Calculated properties

Crystal & Space group & Case & Functional & Remark & Result & measured \\
\hline
In$_3$GaO$_6$ & R3, #146 & (0001) in-plane biaxial strain of -0.75% & HSE06@PBE & - & computed smallest direct gap 3.087 eV & - \\
cubic perovskite PbSnO$_3$ & - & initialized in Pm-3m symmetry & PBEsol & - & volume 13.5 Å³/atom & PbSnO3 (Fd-3m): volume 15.39 Å³/atom (diffraction) \\
HfNbN2 & Cm & +2% biaxial strain in the (001) plane & r2SCAN & - & volume 11.4 Å³/atom & - \\
K$_3$Na$_3$Au$_6$As$_4$ & Cm, #8 & - & PBEsol & - & mean distance from the Au site to its 2 nearest neighbours 2.529 Å & - \\
Cs$_2$MnS$_2$ & Ibam, #72 & under uniaxial strain of +2% in the [001] direction & PET-OMat-S+D3(BJ) (machine-learned potential) & - & energy relative to the unstrained cell 1.589 meV/atom; uniaxial stress, positive in tension 0.779 GPa & - \\
CsCl-type NiGa & - & - & PBEsol & - & density of states within about 0.2 eV of the Fermi level 0.430 states/eV per atom; mean Fermi velocity 7.264 10⁵ m/s & - \\
Pb$_2$ZrTiO$_6$ & Pmm2, #25 & - & PBE & without LO-TO splitting & highest zone-center phonon 718 cm-1 & - \\
ZnGaS$_2$Cl & P2/m, #10 & P = 4.5 GPa & PET-OMAD-S (machine-learned potential) & - & volume 18.2 Å³/atom & - \\